Simulation summary

## YNiHgGe2 (space group I-4m2), on the lattice of YNiHgSi2
optB86b-vdW results
density of states within about 0.2 eV of the Fermi level: 0.245 states/eV per atom

## CoAu2In2 (space group P3m1, trigonal)
DFT-HSE06 results
remark: doubtful
volume: 20 Å³ per atom

## PbIrF6 (space group R-3, rhombohedral)
DFT-HSE06 results
formation energy: -1.9 eV per atom

## WMoS3Se (space group P3m1, trigonal), +3.6% [0001] uniaxial strain, lateral dimensions fixed
DFT (LDA) results
calculated band gap: 0.9 eV

## In2C3N6 (space group C2/m)
DFT-PBEsol results
formation energy: 0.1 eV per atom

## CaLaNiCu (space group Amm2, orthorhombic), uniaxially strained by -3% along [001]
PET-OMAD-S (machine-learned potential) results
remark: doubtful: it relaxed to a cell whose proportions differ from the given one's by over 8%
volume: 22 Å³ per atom

## YRhNi (space group Imma, orthorhombic)
r2SCAN+rVV10 results
formation energy: -0.6 eV per atom

## TiAu4 (space group I4/m, tetragonal), (110) biaxial strain, ε = +2.4%
DFT-r2SCAN results
lattice constant c: 4.067 Å
density: 16.06 g/cm³
mean distance to the nearest neighbour: 2.826 Å
shortest distance from Au to its first shell of neighbours: 2.816 Å
longest distance from Au to its first shell of neighbours: 3.126 Å
strain normal to the (110) plane: -2.780 %
experimental value: unstrained TiAu4 (NiMo4 type, I4/m): c = 3.976 Å

## Li2CaGeSe2S2 (space group Fmm2, orthorhombic)
DFT-HSE06 results
calculated band gap: 2.7 eV

## SnSi3 (space group Pmma)
DFT-r2SCAN results
volume: 23 Å³ per atom

## baddeleyite-type NbNO
DFT-r2SCAN results
volume: 11 Å³ per atom
experimental value: volume 10.65 Å³/atom (diffraction)

## Rb2KTcO4 (space group I-4, tetragonal)
DFT-PBEsol results
remark: doubtful
hole mass (harmonic mean over directions): 5.655 m_e

## CdSnO3 (space group R3c)
DFT-HSE06 results
remark: doubtful: it includes the strain energy of another functional's geometry
energy relative to the R-3 structure: 25.51 meV/atom

## Cd2AlNO2 (space group Cmc21, orthorhombic)
PBE0 results
volume: 14 Å³ per atom

## GeSc2Te4 (space group R-3m, rhombohedral), (0001) biaxial strain, ε = +1.5%
rVV10 results
remark: without LO-TO splitting
highest zone-center phonon frequency: 223 cm⁻¹

## Li2InAlSe2S2 (space group C2, monoclinic)
DFT-r2SCAN results
static dielectric constant: 7